Calculated properties

[GGA-PBEsol] Na1 Ni1 O2 (No. 13), at the lattice parameters of NaMnO₂: largest spin moment on one atom = 0.260 μB [expt.: unstrained Na1 Ni1 O2 (monoclinic Jahn-Teller distorted layered structure, C2/m): ordered moment 1 μB (powder, for Ni, neutron diffraction)]
[GGA-PBEsol] Co1 Mn5 (No. 65) (remark: doubtful: a reported test of magnetic order or of stability may not show what is said of it): largest spin moment on one atom = 0.000 μB
[r²SCAN] Fe1 I1 O6 Rb1 (No. 149), P = 10 GPa: largest spin moment on one atom = 1.770 μB
[HSE06+D3(BJ)] Hf1 Se8 V2 Zr1 (No. 10), P = 3 GPa: largest spin moment on one atom = 1.400 μB